Formula, Symmetry, Case, Method, Volume [Å³/atom], lab value
ordered Hf0.5Ti0.5O2, C2/m, -, DFT-PBE, 13, -
CSi2O6, C222, -, DFT-PBEsol, 12, -
PdH, Fm-3m, biaxially strained by +1.6% in the (001) plane, DFT (r2SCAN), 9, unstrained PdH (Fm-3m): volume = 8.52 Å³/atom (diffraction)
Ga4N2PAs, I-42m, -, PET-MAD-S 1.6 (machine-learned potential), 16, -
SrPbTi2O6, P4/mmm, at 12 gigapascals, DFT-PBEsol, 11, -
Ni2GeO4, Fd-3m, biaxially strained by -0.75% in the (001) plane, CHGNet 0.3.0 (machine-learned potential), 10, -
ordered Na0.75Li0.25S, P3m1, biaxially strained by -1% in the (0001) plane, DFT (LDA), 19, -
CuAl3, P4/mmm, -, LAK, 15, -